[SevenNet-0 (machine-learned potential)] Fe₂NiPt (No. 139) (remark: without LO-TO splitting): ω_max(Γ) = 214 cm⁻¹
[PET-MAD-S 1.6 (machine-learned potential)] NbO₃Rb (No. 99), lattice fixed to that of KNbO₃ (remark: without LO-TO splitting): ω_max(Γ) = 598 cm⁻¹
[PET-OMAD-S (machine-learned potential)] N₂NbV (No. 25) (remark: without LO-TO splitting): ω_max(Γ) = 613 cm⁻¹
[MACE-MPA-0 (machine-learned potential)] ordered Sn₀.₂₅Ge₀.₁₂₅Si₀.₆₂₅ (No. 8) (remark: without LO-TO splitting): ω_max(Γ) = 395 cm⁻¹
[PET-OMat-S (machine-learned potential)] CoCu₂Ni (No. 156) (remark: without LO-TO splitting): ω_max(Γ) = 283 cm⁻¹
[SevenNet-0 (machine-learned potential)] Mg2ZrGeO6 (R3) (remark: without LO-TO splitting): ω_max(Γ) = 648 cm⁻¹
[DFT (PBE)] ordered Ta₀.₅Nb₀.₅P (No. 44), ε_[100] = +1%, uniaxial (remark: doubtful: the k-mesh, or the interpolation on it, may be too coarse; without LO-TO splitting): ω_max(Γ) = 392 cm⁻¹
[DFT (PBE)] Cd₂PbSSe₂ (No. 164), biaxially strained by +3.6% in the (0001) plane, cell otherwise fixed (remark: without LO-TO splitting): ω_max(Γ) = 177 cm⁻¹
[MACE-MPA-0 (machine-learned potential)] Se₂Sn (No. 136) (remark: without LO-TO splitting): ω_max(Γ) = 169 cm⁻¹
[DFT (PBE)] InLiO₂ (No. 141), (001) biaxial strain, ε = -1.2% (remark: without LO-TO splitting): ω_max(Γ) = 564 cm⁻¹
[DFT (PBEsol)] L10 FeNi (remark: without LO-TO splitting): ω_max(Γ) = 300 cm⁻¹
[DFT (PBEsol)] Mg₂O₃Zn (No. 139), biaxially strained by +1.5% in the (001) plane, cell otherwise fixed (remark: without LO-TO splitting): ω_max(Γ) = 550 cm⁻¹
[PET-OMAD-S (machine-learned potential)] C₄Ge₂Li (No. 38) (remark: doubtful: it relaxed to a cell whose proportions differ from the given one's by over 8%; without LO-TO splitting): ω_max(Γ) = 1335 cm⁻¹
[PET-OMat-S (machine-learned potential)] Ge₃LaPd₂ (No. 191) (remark: without LO-TO splitting): ω_max(Γ) = 228 cm⁻¹
[MACE-MPA-0 (machine-learned potential)] Ni2PCl (P-4m2) (remark: without LO-TO splitting): ω_max(Γ) = 362 cm⁻¹
[MACE-MPA-0 (machine-learned potential)] Bi₄ClO₄P (No. 12) (remark: without LO-TO splitting): ω_max(Γ) = 494 cm⁻¹
[MACE-MPA-0 (machine-learned potential)] Cd₆S₂Se₃Te (No. 156) (remark: without LO-TO splitting): ω_max(Γ) = 250 cm⁻¹
[PET-MAD-S 1.6 (machine-learned potential)] AsCa₃I₃ (No. 221) (remark: without LO-TO splitting): ω_max(Γ) = 180 cm⁻¹
[DFT (PBEsol)] CdSe (No. 216), lattice fixed to that of CdS (remark: without LO-TO splitting): ω_max(Γ) = 210 cm⁻¹; vs observed: unstrained CdSe (zincblende, F-43m): zone-centre TO phonon = 169 cm⁻¹ (300 K)
[DFT (PBE)] scheelite SrWO4 (I41/a) (remark: without LO-TO splitting): ω_max(Γ) = 900 cm⁻¹; vs observed: highest zone-centre phonon = 921 cm⁻¹ (room-temperature Raman scattering)
[r²SCAN+D4] AgAsBiI (No. 160) (remark: without LO-TO splitting): ω_max(Γ) = 183 cm⁻¹
[SevenNet-0 (machine-learned potential)] KO₆ScTi₂ (No. 121) (remark: without LO-TO splitting): ω_max(Γ) = 756 cm⁻¹
[DFT (PBEsol)] AlAsPSb (No. 156) (remark: without LO-TO splitting): ω_max(Γ) = 473 cm⁻¹
[AIREBO (force field)] C, isolated sheet, +1% in-plane uniaxial strain perpendicular to the shortest lattice vector, other dimensions fixed (remark: without LO-TO splitting): ω_max(Γ) = 1765 cm⁻¹